First-principles data

We ran DFT (PBEsol) on CaCdSn3O8 (calcium cadmium tin oxide) in Cm and found that its formation enthalpy is -1.86 eV atom⁻¹. We ran MACE-MPA-0 (machine-learned potential) on TiTaMnIr in F-43m and found that its compression modulus is 212 GPa. When the Zn-Co-Ga compound ZnCo2Ga in Fm-3m is calculated with TPSS, the volume is 11.4 A^3/atom. We ran hybrid DFT (HSE06) on CsKH2I4 in I422 and found that its volume is 40.6 A^3/atom. We ran DFT (LDA) on the Ca-Ir-Au compound Ca3Ir2Au in P4/mmm (remark: doubtful) and found that its mean density of states in a window of roughly ±0.2 eV centred on EF is 0.339 states/eV per atom. When Li2Zn2PSb in R3m is calculated with DFT (LDA) (remark: doubtful: the gap is so narrow that the bands may be crossed or inverted), the calculated lowest direct bandgap is 0.120 eV. When Au3GeBi2 in I4/mmm is calculated with DFT (r2SCAN), the lowest ω_opt(Γ) (< 0 if imaginary) is -35.20 cm^-1. We ran DFT (r2SCAN) on the Mg-Zr-Pt-Ag compound MgZrPtAg in F-43m and found that its volume is 18.0 A^3/atom. When Ni10SiGe in P-1 is calculated with SevenNet-l3i5 (machine-learned potential), the S-wave velocity of the polycrystalline material is 2.671 km/s and the θD from elastic constants is 402.9 K. When BeS (beryllium sulfide) in P-3m1 (-3% biaxial strain in the (0001) plane) is calculated with PBEsol+D3(BJ) (remark: without LO-TO splitting), the top zone-centre optical mode is 666 cm^-1. When AgMgInS3 (silver magnesium indium sulfide) in Cm is calculated with DFT (PBEsol), the volume is 23.4 A^3/atom. When In3As2Sb in I-4m2 is calculated with PET-OMAD-S (machine-learned potential), the C44 is 29.39 GPa, the Poisson's ratio (Voigt–Reuss–Hill average) is 0.302, the Vickers hardness HV from an empirical formula is 3.294 GPa, the polycrystalline longitudinal sound velocity is 3.700 km/s, the S-wave velocity of the polycrystalline material is 1.969 km/s and the θD from elastic constants is 210.1 K. We ran DFT (r2SCAN) on SrSn2Se3 (strontium tin selenide) in P-3m1 and found that its volume is 28.9 A^3/atom. We ran rev-vdW-DF2 on Li3Cl2At in Imm2 and found that its shear modulus (VRH average) is 6.52 GPa, its isotropic Young's modulus in the Voigt–Reuss–Hill (VRH) scheme is 17.64 GPa, its Poisson's ratio (Voigt–Reuss–Hill average) is 0.352, its polycrystalline longitudinal sound velocity is 2.908 km/s and its S-wave velocity of the polycrystalline material is 1.390 km/s. We ran DFT (r2SCAN) on ordered Zn0.625Hg0.375S in P3m1 (on the lattice of Cd5Hg3S8) (remark: without LO-TO splitting) and found that its top zone-centre optical mode is 288 cm^-1. We ran DFT (r2SCAN) on ZrTaC (zirconium tantalum carbide) in R3m and found that its formation enthalpy is -0.64 eV atom⁻¹. We ran hybrid DFT (HSE06) on ordered Sn0.25Ge0.75 in R3m (-0.5% biaxial strain in the (0001) plane) and found that its mean density of states in a window of roughly ±0.2 eV centred on EF is 0.016 states/eV per atom. We ran DFT (r2SCAN) on CsAg2Cl3 (cesium silver chloride) in Immm and found that its density is 4.434 g/cm3, its average distance from each atom to its closest neighbor is 2.772 angstrom, its unit-cell parameter a is 4.500 angstrom, its lattice constant b is 5.593 angstrom, its lattice constant c is 13.54 angstrom and its average of the 8 shortest interatomic distances from the Cs site is 3.590 angstrom. When Zn4InGaO7 (zinc indium gallium oxide) in P6_3/mmc (+3% uniaxial strain along [1-100]) is calculated with DFT (r2SCAN), the calculated lowest direct bandgap is 1.475 eV. We ran DFT (LDA) on the Ni-Ag-In compound NiAgIn4 in P4/mmm (at 1.5 GPa) and found that its mean density of states in a window of roughly ±0.2 eV centred on EF is 0.383 states/eV per atom. We ran DFT (PBEsol) on AcHgO6I in P312 (remark: without LO-TO splitting) and found that its top zone-centre optical mode is 685 cm^-1. We ran r²SCAN+D3(BJ) on Se2S in C2 (+1% biaxial strain in the (010) plane, other dimensions held) (remark: doubtful: it relaxed to a cell whose proportions differ from the given one's by over 8%) and found that its lowest ω_opt(Γ) (< 0 if imaginary) is 106.0 cm^-1. We ran hybrid DFT (HSE06) on TiV2CN2 in P-3m1 (on the lattice of TiNb2CN2) and found that its mean density of states in a window of roughly ±0.2 eV centred on EF is 0.463 states/eV per atom. When 9R perovskite BaSiO3 (-1.5% uniaxial strain along [1-100]) is calculated with DFT (r2SCAN), the total (electronic + ionic) dielectric constant is 22.0. Measurements on unstrained BaSiO3 (P212121) find a static permittivity of 11.1 (polycrystal, 92.4% dense, Hakki-Coleman resonator).